{"compound": "AsSU", "space_group": "P4/nmm", "method": "rVV10", "DOS near EF (about ±0.4 eV) [states/eV per atom]": 1.424, "spin polarisation in the vicinity of the Fermi level [%]": 72.59, "maximum site-projected spin moment [μ_B]": 1.941, "observed": "ordered moment = 1.24 μB (for U, 4 K, neutron powder diffraction)"}